Simulation summary

With r2SCAN+U, we obtain for CrVMo2O6 (R3) a ΔEf of -2.2 eV/atom.
With r2SCAN+U, we obtain for Pb2FeOsO6 (I4/m) a ΔEf of -1.4 eV/atom.
With r2SCAN+rVV10, we obtain for LiBiMo2O8 (I-4) a ΔEf of -2.1 eV/atom.
With DFT-HSE06, we obtain for ordered In0.75Al0.25P (Pm) a ΔEf of -0.4 eV/atom.
Calculations on SrZnAsH (P3m1) with DFT-r2SCAN yield a ΔEf of -0.8 eV/atom.
Calculations on GdHg4Cd3 (Im-3m) with DFT-r2SCAN yield a ΔEf of -0.2 eV/atom.
With r2SCAN+rVV10, we obtain for strontium phosphinate (C2/c) a ΔEf of -1.7 eV/atom.
Calculations on rubidium hexafluorotantalate(V) (R-3m) with DFT-PBE yield a ΔEf of -3.3 eV/atom.
Calculations on CsAgBr2 (Cmcm) with HSEsol yield a ΔEf of -1.2 eV/atom.
Calculations on K2LiAlSb2 (P-4m2) with DFT-PBE yield a ΔEf of -0.5 eV/atom.
Calculations on GdBe2 (Fd-3m) with r2SCAN+rVV10 yield a ΔEf of 0.1 eV/atom.
With DFT-r2SCAN, we obtain for Ra3FeRuO7 (I4mm) a ΔEf of -2.2 eV/atom.
Calculations on MgCuSi (P4/nmm) with DFT-r2SCAN yield a ΔEf of -0.2 eV/atom.
Calculations on SiBrCl2 (C2/m) with r2SCAN+D4 yield a ΔEf of -1.2 eV/atom.
Calculations on uranium(III) nitride (Fm-3m) with DFT-PBE yield a ΔEf of -1.3 eV/atom. Measurements on UN (Fm-3m) find a formation enthalpy of -1.497 eV per atom (give or take 0.061, by oxide melt solution calorimetry).
Calculations on EuZnSi (P63/mmc) with DFT-PBE yield a ΔEf of -0.5 eV/atom.